Calculated properties

PBEsol predicts that MgCu2TiSe4 (I-4) (on the lattice of MgCu2TiS4) (remark: doubtful) has a harmonic mean of the directional hole effective masses of 1.279 m₀.
SevenNet-0 (machine-learned potential) predicts that BaCu2O2 (I4_1/amd) (+1% uniaxial strain along [100]) has a V/N of 17.1 A^3/atom. As measured, unstrained BaCu2O2 (I41/amd) has a volume of 16.48 Å³/atom (diffraction).
mBEEF predicts that Rb2NaFeBr6 (Fm-3m) (remark: not the ground state) has a V/N of 32.2 A^3/atom.
r2SCAN predicts that PbIr2S6 (P-31m) has a V/N of 20.7 A^3/atom.